{"compound": "orthorhombic Zn3Cd2MgO6", "space_group": "C222", "system": "(010)-plane biaxial strain: -0.5%", "method": "HSE06@PBE", "calculated smallest direct gap [eV]": 2.019}
{"compound": "trigonal TaHfLaO6", "space_group": "P312", "method": "PET-OMat-S (machine-learned potential)", "remark": "without LO-TO splitting", "highest zone-center phonon [cm⁻¹]": 714}
{"compound": "LuMn2AlAs", "space_group": "I4mm", "method": "SevenNet-0 (machine-learned potential)", "bulk modulus [GPa]": 92}
{"compound": "rhombohedral ZnGaInO4", "space_group": "R3m", "system": "uniaxially strained by +1% along [11-20]", "method": "PBEsol", "volume [Å³ per atom]": 11.7}
{"compound": "orthorhombic SnInAg5Sb", "space_group": "Pmm2", "system": "(001)-plane biaxial strain: -3%", "method": "LDA", "density of states within about 0.2 eV of the Fermi level [states/eV per atom]": 0.293, "energy relative to the unstrained cell [meV/atom]": 5.124, "mean in-plane stress, positive in tension [GPa]": -1.256}
{"compound": "orthorhombic ordered Hf0.25Zr0.25Ti0.5Si", "space_group": "Pmm2", "method": "r2SCAN", "volume [Å³ per atom]": 16.4}
{"compound": "trigonal Al7YN8", "space_group": "P3m1", "method": "PBEsol", "calculated smallest direct gap [eV]": 2.556}
{"compound": "ordered Ge0.5Sn0.5SSe", "system": "2D slab, uniaxially strained by +1.2% along a shortest lattice vector", "method": "HSEsol", "ionization energy [eV]": 6.64}
{"compound": "rhombohedral ZrHfCN", "space_group": "R3m", "system": "(0001)-plane biaxial strain: +1.5%", "method": "PBEsol", "strain normal to the (0001) plane [%]": -0.934}
{"compound": "TiCu", "space_group": "R-3m", "experiment": "TiCu (P4/nmm): formation enthalpy -22.2 kJ/mol (powder, calorimetry)", "method": "LDA", "remark": "doubtful: it includes the strain energy of another functional's geometry", "formation energy [eV per atom]": 0.10}
{"compound": "Sc2Ge2Te5", "space_group": "P3m1", "system": "P3m1 order with 14% unlike pairs", "method": "LDA", "density of states within about 0.4 eV of the Fermi level [states/eV per atom]": 0.230}
{"compound": "monoclinic Ga3PAs2", "space_group": "Cm", "method": "HSE06@PBE", "calculated smallest direct gap [eV]": 1.346}
{"compound": "CaF2-type CoSi2", "system": "+1.6% (110) biaxial strain, out-of-plane dimension fixed", "method": "PBE", "density of states within about 0.2 eV of the Fermi level [states/eV per atom]": 0.347, "mean Fermi velocity [10⁵ m/s]": 7.358}
{"compound": "trigonal NiTlSrF6", "space_group": "P-31c", "method": "PBE+U", "magnetic moment [μB per atom]": 0.00}
{"compound": "Zn6S3SeTe2", "space_group": "P3m1", "system": "-1.6% biaxial strain in the (0001) plane", "method": "PBEsol", "energy relative to the unstrained cell [meV/atom]": 5.134, "mean in-plane stress, positive in tension [GPa]": -2.147}
{"compound": "trigonal In2BiAu6Pd", "space_group": "P3m1", "method": "MACE-MPA-0 (machine-learned potential)", "remark": "without LO-TO splitting", "highest zone-center phonon [cm⁻¹]": 139}
{"compound": "wurtzite AlAs", "method": "GFN1-xTB (tight binding)", "energy relative to the zinc blende structure [meV/atom]": -0.02}
{"compound": "trigonal SnSi2Ge3", "space_group": "P3m1", "system": "uniaxially strained by -1% along [0001]", "method": "LDA", "mean transverse strain [%]": 0.194}
{"compound": "tetragonal Ge2CO2", "space_group": "I-4m2", "system": "-2.4% (001) biaxial strain, out-of-plane dimension fixed", "method": "PBE+D3(BJ)", "mean distance to the nearest neighbour [Å]": 1.828, "shortest distance from O to its first shell of neighbours [Å]": 1.805, "longest distance from O to its first shell of neighbours [Å]": 1.805}
{"compound": "α-AlH3", "system": "(10-10)-plane biaxial strain: -0.75%", "experiment": "unstrained AlH3 (Pnnm): volume 9.52 Å³/atom (293 K, diffraction)", "method": "PBEsol", "volume [Å³ per atom]": 7.9}
{"compound": "In2V2O3S3", "space_group": "C2", "system": "+1.6% biaxial strain in the (001) plane", "method": "PBE", "density of states within about 0.2 eV of the Fermi level [states/eV per atom]": 0.418, "spin polarisation near the Fermi level [%]": 86.73, "largest spin moment on one atom [μB]": 1.397, "energy relative to the unstrained cell [meV/atom]": 4.107, "mean in-plane stress, positive in tension [GPa]": 2.356}
{"compound": "Pb2HfTiO6", "space_group": "Pmm2", "method": "GW (G₀W₀@PBEsol)", "calculated band gap [eV]": 3.71}
{"compound": "alpha-AlNaO2", "system": "uniaxially strained by +0.5% along [1-100]", "method": "PBE+D3", "electron effective mass [electron masses]": 0.39}
{"compound": "monoclinic Nb2TaC3", "space_group": "C2/m", "system": "ordered C2/m structure", "method": "PBEsol+SOC", "calculated band gap [eV]": 0.00}
{"compound": "monoclinic ordered MgS0.25Se0.25Te0.5", "space_group": "Pm", "method": "MACE-MPA-0 (machine-learned potential)", "formation energy [eV per atom]": -1.08}
{"compound": "orthorhombic SnCu3", "space_group": "Pmmn", "system": "(001)-plane biaxial strain: -1.6%", "method": "PBE", "longest distance from Cu to its first shell of neighbours [Å]": 3.108, "strain normal to the (001) plane [%]": 2.270}
{"compound": "trigonal Si3CGe2", "space_group": "P3m1", "system": "(0001)-plane biaxial strain: -4.5%", "method": "PBEsol", "strain normal to the (0001) plane [%]": 2.760}
{"compound": "zinc-blende GaAs", "space_group": "F-43m", "experiment": "shear modulus 46.6 GPa, Young's modulus 116 GPa, C11 118 GPa (zincblende), C12 53.8 GPa (zinc blende, 300 K), C44 59.4 GPa (zincblende, single crystal, pure)", "method": "r2SCAN+D4", "shear modulus (Hill average) [GPa]": 47.19, "Young's modulus (Hill average) [GPa]": 117.1, "elastic constant C11 [GPa]": 119.3, "elastic constant C12 [GPa]": 53.26, "elastic constant C44 [GPa]": 59.97}
{"compound": "tetragonal Zn5MgO6", "space_group": "P-4m2", "system": "uniaxially strained by -1.5% along [100]", "method": "PBE", "volume [Å³ per atom]": 12.3}
{"compound": "trigonal In6PAs3Sb2", "space_group": "P3m1", "system": "(0001)-plane biaxial strain: -2.4%", "method": "PBE", "remark": "doubtful: the k-mesh, or the interpolation on it, may be too coarse", "shortest distance from Sb to its first shell of neighbours [Å]": 3.112, "longest distance from Sb to its first shell of neighbours [Å]": 3.151}
{"compound": "tetragonal Al3Ni2Co", "space_group": "P4/mmm", "system": "sheared by +4.5% between the [100] and [001] axes", "method": "PET-MAD-S 1.6 (machine-learned potential)", "energy relative to the unstrained cell [meV/atom]": 10.25, "shear stress [GPa]": 6.314}
{"compound": "rhombohedral ordered In0.5Ga0.5Se0.5Te0.5", "space_group": "R3m", "system": "(0001)-plane biaxial strain: +0.5%", "method": "PBE+D4", "remark": "without LO-TO splitting", "highest zone-center phonon [cm⁻¹]": 256}